At the LAK level, B2 MgLa shows a formation energy of -0.13 eV per atom. As measured, MgLa (Pm-3m) has a formation enthalpy of -24.3 kJ/mol (298 K).
According to revPBE+D3, hcp elemental erbium (remark: 4f moments left out) has a net magnetic moment of 0.00 μB per atom. In the lab, it shows a saturation moment per atom of 9.1 μB (0 K).
According to RPBE, TlAsSe2 in P2_1/c (remark: it relaxed far from the starting structure) has a volume of 41.4 Å³ per atom. In the lab, it shows a volume of 27.29 Å³/atom (293 K, diffraction).
At the HSE06 hybrid DFT level, Ba3P3O10Cl in Pca2_1 (structure from r2SCAN relaxation) shows a calculated least direct gap of 7.04 eV.
At the vdW-DF2 level, Co3V in P6_3/mmc shows a volume of 11.5 Å³ per atom. Experiment gives Co3V (P6/mmm) a volume of 11.21 Å³/atom (diffraction).
According to r²SCANh, Na2Te in Fm-3m has a lattice constant a of 7.279 Å. Experiment gives Na2Te (Fm-3m) a = 7.31 Å (fluorite, X-ray diffraction).
According to r²SCAN+D3, elemental silicon (remark: of the electrons alone, at long wavelengths) has a refractive index of 3.42 and a birefringence of 0.000. In experiments on it, the refractive index is 3.5 (at 1300 nm).
According to GGA-PBEsol, tetragonal europium(III) vanadate in I4_1/amd has a formation energy of -2.80 eV per atom.
At the DFT-LDA level, cadmium(II) telluride shows a calculated band gap of 0.61 eV. Experimentally, it has a band gap of 1.44 eV (β, 300 K).
According to optB88-vdW, Cs5P5Se12 in P-4 has a lattice constant a of 13.887 Å and a lattice constant c of 7.574 Å. As measured, it has a = 13.968, c = 7.546 Å (292 K, diffraction).
According to MS2, MAX-phase GaTi2N has a lattice constant a of 2.987 Å and a lattice constant c of 13.247 Å. As measured, it has a = 3, c = 13.3 Å.
At the PBE+D3, Reuss's bound, as under hydrostatic pressure level, diopside (calcium magnesium disilicate) in C2/c shows a bulk modulus of 107 GPa. When CaMgSi2O6 (C2/c) is measured, the bulk modulus is 104.1 GPa (monoclinic clinopyroxene, single crystal, 300 K, single-crystal XRD in diamond anvil cell).
At the BLYP level, bcc Fe in Im-3m shows a net magnetic moment of 2.22 μB per atom. As measured, it has a saturation moment per atom of 2.2 μB (bcc).
According to r²SCANh, GaY in Cmcm has a volume of 23.9 Å³ per atom. Measurements on GaY (Cmcm) find a volume of 23.79 Å³/atom (diffraction).
At the OFR2 level, NiHoSb in F-43m shows a formation energy of -0.99 eV per atom.
At the vdW-DF3-opt2 level, Sn2RbBr5 in I4/mcm shows a formation energy of -1.09 eV per atom.